compound, space group, system, experiment, method, remark, result
CdAg₄Sb₂, R-3m, -, -, GGA-PBE, -, density of states within about 0.2 eV of the Fermi level 0.334 states/eV per atom
YNbO₄, P2₁, biaxially strained by -0.8% in the (100) plane, unstrained YNbO4 (C2/c): band gap = 4.4 eV (transmittance), GLLB-SC, -, calculated smallest direct gap 5.058 eV
Pb₃Cd₂Se₅, C2/m, biaxially strained by +2% in the (001) plane, -, HSE06@PBE, -, calculated smallest direct gap 1.687 eV
Li₂ZnCdP₂, P-4m2, uniaxial [100] strain of -2%, -, GGA-PBE, -, volume 17.3 Å³ per atom
CoAg₂, Fm-3m, -, -, GGA-PBEsol, -, volume 17.2 Å³ per atom
LiCdPtSn, F-43m, -, -, LDA, -, bulk modulus 112 GPa
CdI2-type HfSe₂, -, under +3.6% shear between [11-20] and [0001], "unstrained HfSe2 (1T, P-3m1): smallest direct gap = 2.02 eV (reflectivity)", PBE+D3(BJ), -, calculated smallest direct gap 1.306 eV
In₅GaN₆, Cm, -, -, SevenNet-l3i5 (machine-learned potential), without LO-TO splitting, highest zone-center phonon 576 cm⁻¹
LiBiTi₂O₆, Pmm2, "[100] axis strained by +2.4%, remaining dimensions unchanged", -, SevenNet-0 (machine-learned potential), -, "energy relative to the unstrained cell 3.452 meV/atom; uniaxial stress, positive in tension 3.335 GPa"
SnSSe, -, "sheet, +2% biaxial strain in its plane", -, HSE06@PBE, -, calculated band gap 1.78 eV
ordered ZnS₀.₅Se₀.₅, P3m1, at p = 1 GPa, -, GGA-PBEsol, -, lowest optical phonon at the zone centre (negative if imaginary) 59.10 cm⁻¹; mean electronic relative permittivity 6.592
MAX-phase Ti₂CGe, -, -, "a = 3.079 Å (powder), density = 5.68 g/cm³ (theoretical density from lattice parameters)", r²SCAN, -, lattice constant a 3.088 Å; lattice constant c 12.91 Å; density 5.620 g/cm³; mean distance to the nearest neighbour 2.277 Å; shortest distance from C to its first shell of neighbours 2.124 Å; longest distance from C to its first shell of neighbours 2.124 Å
alpha-WSi₂, -, uniaxial [110] strain of +1.2%, -, AM05, -, density of states within about 0.2 eV of the Fermi level 0.084 states/eV per atom
tausonite (SrTiO₃), -, -, -, r²SCAN, doubtful, hole mass (harmonic mean over directions) 1.145 m_e
TiWCo₄, F-43m, -, -, GGA-PBE, -, formation energy -0.11 eV per atom
WMo₃SeTe₇, Pm, biaxially strained by +1.6% in the (001) plane, -, r2SCAN+rVV10, -, density of states within about 0.4 eV of the Fermi level 0.318 states/eV per atom
In₃Al₃Sb₃PAs₂, Cm, at p = 1 GPa, -, GGA-PBEsol, -, longest distance from Al to its first shell of neighbours 2.672 Å; change in volume -1.754 %
Ti₂CoCu, P4/mmm, "+1% biaxial strain parallel to (100), zero out-of-plane strain", -, GGA-PBEsol, -, "density of states within about 0.2 eV of the Fermi level 1.280 states/eV per atom; mean Fermi velocity 2.354 10⁵ m/s; spin polarisation near the Fermi level 0.89 %; energy relative to the unstrained cell 2.585 meV/atom; mean in-plane stress, positive in tension 3.245 GPa"
Sr₂HfPbO₆, Fm-3m, at p = 5 GPa, -, LDA, -, shear modulus (Hill average) 84.82 GPa; Young's modulus (Hill average) 221.6 GPa; elastic constant C11 378.8 GPa; elastic constant C12 96.35 GPa; elastic constant C44 59.51 GPa
NbMo3S7Se, P3m1, -, -, GGA-PBEsol, -, calculated band gap 0.00 eV
SnSO₄, -, "sheet, +0.5% equibiaxial in-plane strain", -, GGA-PBEsol, -, mean distance to the nearest neighbour 1.603 Å; height between the outermost atoms 4.800 Å; shortest distance from Sn to its first shell of neighbours 2.177 Å; longest distance from Sn to its first shell of neighbours 2.185 Å
Ge3Sn, P-4m2, +1% biaxial strain in the (100) plane, -, GGA-PBE, -, volume 27.3 Å³ per atom
InGa5P3As3, Cm, -1.5% biaxial strain in the (001) plane, -, HSE06@PBE, -, calculated smallest direct gap 1.499 eV
TaTi₃Si₂Ge₂, Pmmm, biaxially strained by -1.5% in the (100) plane, -, GGA-PBEsol, "doubtful: the average over energy may be far from the value at the Fermi level itself, and can even change the other way", density of states within about 0.2 eV of the Fermi level 0.608 states/eV per atom